PBEsol+D3 predicts that sodium selenide (Na<sub>2</sub>Se) (space group No. 43) has a mean atomic volume of 23.6 Å^3/atom. In the lab, Na2Se (Fm-3m) shows a volume of 26.31 Å³/atom (diffraction).
vdW-DF-cx gives Cu<sub>7</sub>Si (space group No. 225) (remark: without LO-TO splitting) a highest optical phonon frequency at Γ of 300 cm^-1.
DFT-HSE06 predicts that Y4Zr4PbSb3 (space group I4mm) has a computed bandgap of 0.00 eV.
DFT-PBEsol gives skutterudite cobalt triantimonide (at 1.5 GPa) (remark: without LO-TO splitting) a highest optical phonon frequency at Γ of 283 cm^-1. In the lab, CoSb3 (Im-3) at ambient pressure shows a highest zone-centre phonon of 275 cm⁻¹ (infrared reflectivity).
DFT-HSE06 gives WSe2O (space group P4/mmm) (remark: doubtful: the cell and its end members may not have kept one structure) a formation energy referenced to the Pm-3m phases of WO<sub>3</sub> and WSe<sub>3</sub> of -15.38 meV per atom.
optB88-vdW gives Bi<sub>4</sub>CdGe<sub>2</sub>Zn (space group No. 82) (-4.5% biaxial strain in the (001) plane) (remark: without LO-TO splitting) a highest optical phonon frequency at Γ of 176 cm^-1.
BEEF-vdW predicts that hcp copper has a mean atomic volume of 12.3 Å^3/atom. In the lab, Cu (Fm-3m) shows a volume of 11.81 Å³/atom (diffraction).
SevenNet-l3i5 (machine-learned potential) predicts that CuTl<sub>5</sub>Y (space group No. 123) has a compression modulus of 45 GPa.
LAK predicts that GaMnV (space group No. 107) (on the lattice of VMnAl) has an electronic DOS in a window of about ±0.2 eV centered on the Fermi energy of 0.888 states/eV per atom and a mean Fermi velocity ⟨v<sub>F</sub>⟩ of 2.633 10⁵ m/s.
AM05 predicts that Ta<sub>2</sub>TiW<sub>3</sub> (space group No. 38) (remark: doubtful: it includes the strain energy of another functional's geometry) has a formation energy from the elements of -0.04 eV/atom.
DFT-PBEsol gives Mg2Hf2AsP3 (space group Pm) an electronic DOS in a window of about ±0.4 eV centered on the Fermi energy of 0.192 states/eV per atom, a VRH shear modulus G of 51.41 GPa, a Young's modulus (Voigt–Reuss–Hill average) of 130.2 GPa, a max. Γ phonon freq. (computed cell) of 326.9 cm^-1, a formation energy referenced to the R-3m phases of MgHfAs<sub>2</sub> and MgHfP<sub>2</sub> of 2.909 meV per atom and a Poisson's ratio (Voigt–Reuss–Hill average) of 0.267.
BLYP gives F<sub>6</sub>NaRu (space group No. 148) a maximum local spin moment of 1.989 μ_B.
TM gives AlS<sub>6</sub>ScY<sub>2</sub> (space group No. 146) a computed E<sub>g</sub> (direct) of 2.322 eV.
vdW-DF2 gives Ag<sub>2</sub>O<sub>2</sub>S (space group No. 43) (remark: doubtful: it relaxed to a cell whose proportions differ from the given one's by over 8%) a formation energy from the elements of -0.15 eV/atom.
GW (G0W0 from r2SCAN) gives GaMgRhTi (space group No. 216) a computed E<sub>g</sub> (direct) of 1.546 eV.
DFT-r2SCAN gives AlInN<sub>4</sub>Sc<sub>2</sub> (space group No. 99) (+2.25% biaxial strain in the (001) plane, other dimensions held) a strain-induced change in total energy of 14.93 meV per atom and a half-trace of the in-plane stress tensor (compression negative) of 9.356 GPa.
PBEsol+SOC gives half-Heusler GeIrTa (+1% biaxial strain in the (110) plane) a computed E<sub>g</sub> (direct) of 1.360 eV.
DFT-PBEsol predicts that Ag<sub>2</sub>SSe<sub>3</sub>Y<sub>2</sub> (space group No. 8) (at 8 GPa) (remark: without LO-TO splitting) has a highest optical phonon frequency at Γ of 309 cm^-1.
DFT-PBEsol predicts that germanium dioxide (GeO<sub>2</sub>) (space group No. 46) (+2% uniaxial strain along [100], other dimensions held) has a computed E<sub>g</sub> (direct) of 3.655 eV. In the lab, unstrained GeO2 (rutile, P42/mnm) shows an optical gap of 5.35 eV (direct-allowed transition).
HSE06+D3(BJ) predicts that silicon monotelluride (SiTe) (space group No. 36) (remark: without LO-TO splitting) has a highest optical phonon frequency at Γ of 548 cm^-1.
TM gives scandium vanadate (ScVO<sub>4</sub>) (space group No. 63) a computed E<sub>g</sub> (direct) of 3.108 eV. Experiment gives ScVO4 (I41/amd) an optical gap of 3.49 eV (77 K, lowest band of the luminescence excitation spectrum).
DFT-PBEsol predicts that Ta<sub>3</sub>Ti<sub>2</sub> (space group No. 139) has a formation energy from the elements of 0.09 eV/atom.
PET-OMAD-S+D3(BJ) (machine-learned potential) gives S<sub>3</sub>ScY (space group No. 12) a VRH shear modulus G of 24.30 GPa, a Young's modulus (Voigt–Reuss–Hill average) of 61.48 GPa, a max. Γ phonon freq. (computed cell) of 348.4 cm^-1, a formation energy referenced to the P-3m1 phases of Sc<sub>2</sub>S<sub>3</sub> and Y<sub>2</sub>S<sub>3</sub> of 11.95 meV per atom and a Poisson's ratio (Voigt–Reuss–Hill average) of 0.265.
r2SCAN+D3(BJ)-ATM predicts that Si<sub>2</sub>Sn<sub>3</sub> (space group No. 160) has a computed bandgap of 0.00 eV.